crystal & space group & case & experiment & functional & remark & result \\
\hline
Bi$_2$ScAlO$_6$ & P4/mmm & - & - & r2SCAN meta-GGA & - & calculated smallest direct gap 1.569 eV \\
RbPbI$_2$Br & Pmmm & at 2 GPa & - & PET-MAD-S 1.6 (machine-learned potential) & - & volume 40.4 A^3/atom \\
MnFeCo6 & P4/mmm & - & - & GGA-PBEsol & doubtful & calculated density 9.264 g/cm^3; mean nearest-neighbour distance 2.440 Å; ⟨d⟩ from the Co site to its 12 NNs 2.450 Å \\
Pb$_2$TiSnO$_6$ & P4/mmm & - & - & GGA-PBEsol & - & volume 12.8 A^3/atom \\
CdCl$_2$ (cadmium(II) chloride) & - & ultrathin sheet, +0.8% biaxial strain in its plane & - & DFT-LDA & without LO-TO splitting & highest optical phonon frequency at Γ 237 1/cm \\
InBa$_2$NbO$_6$ & P4/mmm & at 1.5 GPa & - & PBE0 & - & calculated smallest direct gap 3.476 eV \\
rhombohedral indium sesquioxide & - & - & - & GGA-PBE & doubtful: it includes the strain energy of another functional's geometry & relative energy vs. the Ia$\bar{3}$ polymorph 29.44 meV per atom \\
Hf$_3$CN$_2$ & Cmcm & - & - & GGA-PBE & - & near-Fermi-level density of states (DOS, window half-width ≈ 0.4 eV) 0.242 states/eV per atom; relative energy E$_{rel}$ (reference: I4/mmm ordering) -5.037 meV per atom \\
LaBiFe2O6 & R32 & -2.4% biaxial strain in the (0001) plane & unstrained LaBiFe2O6 (orthorhombic perovskite, Pnma): band gap = 2.17 eV (ceramic, UV-Vis-NIR diffuse reflectance) & r2SCAN meta-GGA & - & calculated band gap 0.00 eV \\
RuCoPtSi$_6$ & Imm2 & +1.5% biaxial strain in the (100) plane & - & PET-MAD-S 1.6 (machine-learned potential) & doubtful: it relaxed to a cell whose proportions differ from the given one's by over 8% & strain energy E$_s$ 2.936 meV per atom; average of the two in-plane principal stresses (tension taken as positive) 2.216 GPa \\
CdInAlS$_4$ & - & ultrathin sheet & - & GGA-PBE & doubtful & ionization potential 5.30 eV \\
ZrTiO$_4$ (zirconium titanate) & P$\bar{4}$m2 & - & ZrTiO4 (alloy, Pbcn): band gap = 3.65 eV (diffuse reflectance at room temperature) & GW (G0W0@PBE) & - & calculated smallest direct gap 3.973 eV \\